Computed values

SnSSe (space group No. 186) (on the lattice of ReSSe) was studied in PBE+D3(BJ), where its mean distance to the nearest neighbour equals 2.670 Å and its mean distance from the Sn site to its 6 nearest neighbours equals 2.822 Å.
scheelite-type silver perrhenate (+2.4% biaxial strain in the (100) plane) was studied in r2SCAN meta-GGA, where its lattice constant c equals 11.83 Å, its density equals 6.998 g/cm³, its mean distance to the nearest neighbour equals 1.879 Å, its shortest distance from Ag to its first shell of neighbours equals 2.521 Å, its longest distance from Ag to its first shell of neighbours equals 2.664 Å and its strain normal to the (100) plane equals -2.494 %. In experiments on unstrained AgReO4 (I41/a), a = 5.377, c = 11.801 Å (295 K, neutron powder diffraction) and the density is 6.96 g/cm³.